Simulation summary

According to r²SCAN+rVV10, D03 triiron silicide (-3.6% strain applied along the [110] axis) has a volume of 11.1 Å³ per atom. Experimentally, unstrained Fe3Si (Fm-3m) has a volume of 11.24 Å³/atom (diffraction).